Calculations on AlB2N3 (space group #194) (external pressure of 6 GPa) with GLLB-SC yield an effective mass of electrons of 0.64 m0.
With DFT (PBE), we obtain for AuCuMn2Sb2 (space group #8) (-0.5% strain applied along the [001] axis) a density of electronic states g(E) within roughly 0.4 eV on either side of the Fermi level of 0.352 states/eV per atom, a highest spin magnetic moment among all atomic sites of 4.059 μ_B, an energy relative to the unstrained structure of 0.099 meV/atom and a uniaxial stress (+ tensile, − compressive) of -0.269 GPa.
Calculations on Mg2Zn4SSe5 (space group #156) with PW91 yield an average volume per atom of 24 A^3/atom.
Calculations on TaGe (space group P63/mmc) with DFT (PBEsol) yield an average volume per atom of 21 A^3/atom.
Calculations on ScYO3 (space group #148) with DFT-LDA yield a bulk modulus B0 of 174 GPa.
With DFT (PBE), we obtain for a sheet of Mo2ReS5Se (uniaxial Δa/a0 = -2%, with a the shortest lattice vector) a computed band gap of 0.0 eV.
Experimentally, unstrained Ca3SnO (Pm-3m) has a volume of 22.59 Å³/atom (diffraction). Calculations on antiperovskite Ca3SnO (space group Pm-3m) (+0.75% biaxial strain in the (001) plane) with DFT (PBE) yield an average volume per atom of 23 A^3/atom.
With MACE-MPA-0 (machine-learned potential), we obtain for BaSr2Hf3O9 (space group #164) (remark: without LO-TO splitting) a maximum zone-center phonon frequency (no LO-TO splitting) of 790 cm-1.
With DFT (PBEsol), we obtain for HgCd2S2Se (space group #156) (biaxial ε∥ = -2.4%, (0001) plane) an energy relative to the unstrained structure of 9.251 meV/atom and a direction-averaged in-plane stress σip (positive for tension) of -2.281 GPa.
With DFT (PBE), we obtain for hexagonal silver oxide an elastic stiffness coefficient c13 of 98.43 GPa, an elastic stiffness coefficient c33 of 166.8 GPa, an elastic stiffness coefficient c44 of 30.01 GPa, a Poisson's ratio (Voigt–Reuss–Hill average) of 0.393, a longitudinal acoustic velocity (polycrystalline average) of 3.776 km/s and a vt (polycrystal) of 1.588 km/s.
In the lab, unstrained AlN (P63mc) shows an electronic permittivity of 4.6. Calculations on wurtzite aluminum nitride (space group #186) (+1.6% biaxial (10-10) strain at constant perpendicular cell length) with PBE+D3(BJ) yield a minimum optical phonon frequency ω_min at the Γ point (imaginary modes negative) of 234.0 cm-1 and a one-third of the trace of the high-frequency dielectric tensor of 4.567.
Calculations on Mg5ZnS6 (space group #12) (-1% strain applied along the [100] axis) with SevenNet-0 (machine-learned potential) yield an average volume per atom of 18 A^3/atom.
With vdW-DF-C09, we obtain for TiTaAl4 (space group #38) (-2% strain applied along the [010] axis) a density of electronic states g(E) within roughly 0.2 eV on either side of the Fermi level of 0.418 states/eV per atom.
Calculations on W3Mo5N8 (space group #12) (-2% strain applied along the [001] axis) with r2SCAN meta-GGA (remark: doubtful: the cell may not be fully relaxed) yield a density of electronic states g(E) within roughly 0.4 eV on either side of the Fermi level of 0.441 states/eV per atom, an energy relative to the unstrained structure of 5.896 meV/atom and a uniaxial stress (+ tensile, − compressive) of -9.300 GPa.
With PBE+D3(BJ), we obtain for HfTe2 (hafnium ditelluride) (space group #164) (biaxial ε∥ = -2%, (0001) plane) (remark: without LO-TO splitting) a maximum zone-center phonon frequency (no LO-TO splitting) of 189 cm-1.
With DFT-LDA, we obtain for Ti3Ni3GeSi2 (space group P-62m) (at 12 GPa) a density of electronic states g(E) within roughly 0.2 eV on either side of the Fermi level of 0.599 states/eV per atom.